First-principles data

PBEsol gives Fe5Co6Pt2Cu (P4mm) a volume of 11.6 Å³/atom.

In the lab, ScIn3 (Pm-3m) shows a volume of 22.18 Å³/atom (diffraction). r²SCAN predicts that L12 ScIn3 has a volume of 22.8 Å³/atom.

Experiment gives unstrained B6O (R-3m) a volume of 7.37 Å³/atom (diffraction). r²SCAN+rVV10 predicts that α-B6O (-0.8% [1-100] uniaxial strain) has a volume of 7.3 Å³/atom.

Measurements on GaP (F-43m) find a volume of 20.24 Å³/atom (diffraction). PBEsol gives 2H-GaP a volume of 20.1 Å³/atom.

PET-OMat-S (machine-learned potential) gives ZrTi2N3 (P-3m1) (under 5 GPa) a volume of 10.3 Å³/atom.

SevenNet-l3i5 (machine-learned potential) gives Ba2TiMoO6 (P4/mmm) a volume of 13.8 Å³/atom.

MACE-MPA-0 (machine-learned potential) gives AuSn8Sb (C222) a volume of 27.9 Å³/atom.

When unstrained NiMn (P4/mmm) is measured, the volume is 11.89 Å³/atom (diffraction). MEAM (force field) gives NiMn (P4/mmm) (+1.5% [001] uniaxial strain) a volume of 11.7 Å³/atom.

LDA predicts that ordered GaSe0.5S0.5 (R3m) has a volume of 22.2 Å³/atom.

PBE gives ZrSi2O6 (C222) a volume of 17.4 Å³/atom.

PBE predicts that Zn2InAl3O8 (R-3m) has a volume of 10.7 Å³/atom.

PET-OMat-S (machine-learned potential) predicts that PtGa (P4/mmm) has a volume of 15.4 Å³/atom.

PBE+D3(BJ) gives In6SbAs5 (P3m1) (-2% [0001] uniaxial strain) a volume of 29.5 Å³/atom.

GFN1-xTB (tight binding) predicts that ordered In0.5Ga0.5N (P6_3mc) (under 8 GPa) has a volume of 13.0 Å³/atom.

SevenNet-0+D3(BJ) (machine-learned potential) predicts that GaB5N6 (P-62m) (-0.8% (11-20) biaxial strain) (remark: doubtful: it relaxed to a cell whose proportions differ from the given one's by over 8%) has a volume of 10.2 Å³/atom.

SevenNet-0+D3(BJ) (machine-learned potential) predicts that Cd2Zr2P3Cl3 (C2/m) has a volume of 21.7 Å³/atom.

PBEsol gives ScVZn2 (P4/mmm) (magnetic moments reversed on every other (100) plane) a volume of 15.4 Å³/atom.

PBE+D3(BJ) predicts that ordered Mo0.5W0.5S2 (Cm) has a volume of 17.3 Å³/atom.

PET-MAD-S 1.6+D3(BJ) (machine-learned potential) gives In4Se3S (P3m1) (P3m1 order with 17% unlike pairs) a volume of 28.5 Å³/atom.

PBEsol predicts that ordered SrHf0.5Ti0.5O3 (P4/m) (-1.5% [001] uniaxial strain) has a volume of 12.6 Å³/atom.

Experiment gives NaCO2 (P21/c) a volume of 11.92 Å³/atom (295 K, diffraction). r²SCAN predicts that NaCO2 (P2_1/c) has a volume of 11.6 Å³/atom.

rigid-ion Morse (force field) predicts that Ba6SiGeO10 (I-42m) (+1% biaxial strain in the (110) plane) has a volume of 17.5 Å³/atom.

PBE predicts that PdPt3Si4 (I4mm) has a volume of 14.7 Å³/atom.

MACE-MPA-0+D3(BJ) (machine-learned potential) predicts that ordered Mg0.25Cd0.25Zn0.5O (P3m1) (under 8 GPa) has a volume of 12.4 Å³/atom.

PET-OMat-S (machine-learned potential) gives Nb3V3Fe2 (R3m) a volume of 14.4 Å³/atom.

LAK gives ordered Hf0.5Ti0.5NbN2 (P2/m) a volume of 10.9 Å³/atom.

PBE+D3(BJ) gives ordered Hf0.75Zr0.25Se1.25Te0.75 (Pm) (-4.5% (001) biaxial strain) a volume of 24.2 Å³/atom.

MACE-MPA-0 (machine-learned potential) predicts that ZrTi3N4 (R-3m) (+1.6% biaxial strain in the (0001) plane) has a volume of 10.4 Å³/atom.

SevenNet-l3i5 (machine-learned potential) predicts that CuNi3In2 (P-6m2) (-1% (0001) biaxial strain) has a volume of 15.8 Å³/atom.

PBEsol predicts that antiperovskite ZnCNi3 has a volume of 10.3 Å³/atom.

In the lab, PtGe (Pnma) shows a volume of 16.14 Å³/atom (diffraction). PBEsol gives PtGe (F-43m) a volume of 21.9 Å³/atom.

When Hf (P63/mmc) is measured, the volume is 22.35 Å³/atom (diffraction). PBEsol gives Hf (P6/mmm) a volume of 21.3 Å³/atom.